{"formula": "rhombohedral Na₂LiAg₃C₆", "sg": "R32, rhombohedral", "xc": "r2SCAN meta-GGA", "hole effective mass (harmonic mean over directions) [m₀]": 1.573, "maximum zone-centre vibrational frequency of the computational cell [1/cm]": 2011, "E_mix (ref. LiAgC₂ and NaAgC₂, both P6̄m2) [meV atom⁻¹]": 2.670}
{"formula": "tetragonal WPt₃In₂", "sg": "P4/mmm, tetragonal", "xc": "HSEsol", "frequency of the lowest Γ-point optical mode (negative values denote imaginary frequencies) [1/cm]": 40.44}
{"formula": "hexagonal Sc₃In₄Si₂", "sg": "P6̄2m, hexagonal", "xc": "HSE06 hybrid DFT", "N(E) within ~0.2 eV of E_F [states/eV per atom]": 0.418}
{"formula": "orthorhombic PdSb₂", "sg": "Pnnm, orthorhombic", "case": "under uniaxial strain of +2.4% in the [010] direction", "xc": "HSE06 hybrid DFT", "mean atomic volume [Å³/atom]": 23.8, "measured": "unstrained PdSb2 (Pa-3): volume = 22.51 Å³/atom (diffraction)"}
{"formula": "monoclinic KAgO₂", "sg": "C2/c, monoclinic", "case": "(001)-plane biaxial strain: +1.5%", "xc": "TASK", "theoretical lowest direct bandgap [eV]": 1.925}
{"formula": "rhombohedral Ca₂PtSe", "sg": "R3̄m, rhombohedral", "xc": "TASK", "conduction-band effective mass [m₀]": 0.25}
{"formula": "orthorhombic Co₂Pd₃Pt₃", "sg": "Fmmm, orthorhombic", "xc": "DFT (PBEsol)", "N(E) within ~0.4 eV of E_F [states/eV per atom]": 1.384, "spin polarization near the Fermi level [%]": -49.50, "shear modulus (VRH average) [GPa]": 94.03, "E_VRH [GPa]": 248.9, "maximum zone-centre vibrational frequency of the computational cell [1/cm]": 258.4, "maximum site-projected spin moment [μ_B]": 1.998}
{"formula": "Cs2Na3LiF6", "sg": "C2", "xc": "PET-MAD-S 1.6 (machine-learned potential)", "formation energy from the elements [eV/atom]": -2.94}
{"formula": "cubic NbNiSn", "sg": "F4̄3m, cubic", "xc": "DFT-LDA", "elastic constant C44 [GPa]": 67.34, "Poisson's ratio from the Hill-averaged bulk and shear moduli": 0.311, "longitudinal wave speed c_L in a polycrystal [km s⁻¹]": 5.508, "polycrystalline shear wave velocity [km s⁻¹]": 2.884, "Θ_D (elastic) [K]": 373.5}
{"formula": "trigonal In₃GaAl₂N₆", "sg": "P3m1, trigonal", "case": "(0001) plane strained biaxially by +2.4%, remaining dimensions unchanged", "xc": "AM05", "theoretical lowest direct bandgap [eV]": 0.521}
{"formula": "tetragonal SrCr₂C₂", "sg": "I4/mmm, tetragonal", "xc": "DFT (PBEsol)", "mean atomic volume [Å³/atom]": 13.8}
{"formula": "cubic La₃SnO", "sg": "Pm3̄m, cubic", "xc": "BEEF-vdW", "mean atomic volume [Å³/atom]": 26.4}
{"formula": "RbKMg2Sb2", "sg": "P4mm", "xc": "MS2", "theoretical band gap [eV]": 1.44}
{"formula": "rhombohedral ordered Cd₀.₂Zn₀.₈S₀.₈Se₀.₂", "sg": "R3m, rhombohedral", "xc": "PET-MAD-S 1.6 (machine-learned potential)", "mean atomic volume [Å³/atom]": 21.2}
{"formula": "monoclinic KRuO₃", "sg": "P2₁/m, monoclinic", "xc": "r2SCAN meta-GGA", "volumetric mass density [g/cm^3]": 4.398, "average nearest-neighbor distance [Å]": 2.025, "lattice parameter a [Å]": 6.668, "b [Å]": 3.058, "c-axis lattice parameter [Å]": 7.225, "lattice parameter β (conventional cell) [degrees]": 105.3}
{"formula": "cubic Ta₂NbIr", "sg": "Fm3̄m, cubic", "xc": "TPSS", "N(E) within ~0.2 eV of E_F [states/eV per atom]": 0.444, "Fermi velocity averaged over the Fermi surface [10⁵ m/s]": 3.471}
{"formula": "rhombohedral Al₂BiSe", "sg": "R3̄m, rhombohedral", "xc": "r2SCAN meta-GGA", "remark": "doubtful", "Fermi velocity averaged over the Fermi surface [10⁵ m/s]": 9.722}
{"formula": "RbLaPbF6", "sg": "P3", "xc": "DFT (PBEsol)", "elastic constant C13 [GPa]": 34.81, "elastic constant C33 [GPa]": 96.68, "elastic constant C44 [GPa]": 22.62, "Poisson's ratio from the Hill-averaged bulk and shear moduli": 0.314, "longitudinal wave speed c_L in a polycrystal [km s⁻¹]": 3.722, "polycrystalline shear wave velocity [km s⁻¹]": 1.940}
{"formula": "monoclinic Zn₂SnSeS₃", "sg": "Cm, monoclinic", "xc": "PBEsol+U", "remark": "doubtful: it includes the strain energy of another functional's geometry", "E_mix (ref. Zn₂SnSe₄ and Zn₂SnS₄, both I4̄2m) [meV atom⁻¹]": 2.873}
{"formula": "hexagonal NaNbTe₂", "sg": "P6̄m2, hexagonal", "xc": "r2SCAN meta-GGA", "lattice parameter a [Å]": 3.802, "c-axis lattice parameter [Å]": 8.212, "volumetric mass density [g/cm^3]": 5.993, "average nearest-neighbor distance [Å]": 2.916}
{"formula": "tetragonal V₂RuNiSn₂", "sg": "I4̄2d, tetragonal", "case": "at the lattice parameters of Ta₂RuNiSn₂", "xc": "HSE06 hybrid DFT", "theoretical lowest direct bandgap [eV]": 0.827}
{"formula": "TiV2MoO6", "sg": "R3", "case": "-2.4% biaxial strain in the (11-20) plane", "xc": "DFT (PBEsol)", "net spin moment [Bohr magnetons per atom]": 0.20}
{"formula": "tetragonal ordered AlP₀.₂As₀.₈", "sg": "I4̄, tetragonal", "xc": "HSE06 hybrid DFT", "theoretical lowest direct bandgap [eV]": 2.572}
{"formula": "rhombohedral ZnSiN₂", "sg": "R3m, rhombohedral", "xc": "BLYP+D3(BJ)", "remark": "without LO-TO splitting", "highest Γ-point phonon frequency [1/cm]": 999}
{"formula": "orthorhombic ordered Cd₀.₄Zn₀.₆S₀.₄Se₀.₆", "sg": "Imm2, orthorhombic", "case": "under uniaxial strain of -1.5% in the [010] direction", "xc": "DFT-LDA", "theoretical band gap [eV]": 0.78}
{"formula": "tetragonal CuGaSe₂", "sg": "P4₂/m, tetragonal", "xc": "r2SCAN meta-GGA", "elastic constant C33 [GPa]": 49.50, "elastic constant C44 [GPa]": 2.65, "Poisson's ratio from the Hill-averaged bulk and shear moduli": 0.273, "longitudinal wave speed c_L in a polycrystal [km s⁻¹]": 2.089, "polycrystalline shear wave velocity [km s⁻¹]": 1.168, "Θ_D (elastic) [K]": 128.2, "measured": "CuGaSe2 (I-42d): Debye temperature = 262 K (calorimetric, specific heat)"}
{"formula": "tetragonal ordered Mg₀.₂Zn₀.₈Se", "sg": "I4̄m2, tetragonal", "case": "at the lattice parameters of MgZn₄S₅", "xc": "r2SCAN meta-GGA", "theoretical lowest direct bandgap [eV]": 2.728}
{"formula": "diamond cubic Sn", "case": "(111)-plane biaxial strain: +1%", "xc": "DFT (PBEsol)", "mean atomic volume [Å³/atom]": 35.5, "measured": "unstrained Sn (Fd-3m): volume = 34.19 Å³/atom (diffraction)"}
{"formula": "monoclinic CuIn", "sg": "C2/m, monoclinic", "xc": "PET-OMAD-S (machine-learned potential)", "mean atomic volume [Å³/atom]": 17.4}
{"formula": "tetragonal PbB₂Se₄", "sg": "I422, tetragonal", "xc": "r2SCAN meta-GGA", "average high-frequency dielectric constant": 8.529, "directionally averaged long-wavelength refractive index": 2.920, "linear birefringence (e-ray index minus o-ray index)": -0.074}
{"formula": "AgAuInAlS2Se2", "sg": "C2", "xc": "DFT (PBEsol)", "remark": "doubtful", "average high-frequency dielectric constant": 8.757, "directionally averaged long-wavelength refractive index": 2.959}
{"formula": "Mg2Mn2S3Se", "sg": "R3m", "xc": "DFT (PBEsol)", "remark": "not the ground state; doubtful", "conduction-band effective mass [m₀]": 0.15}